hexagonal WO3 in P6/mmm | PBEsol | volume 15 Å³/atom [experiment: volume = 14.99 Å³/atom (diffraction)]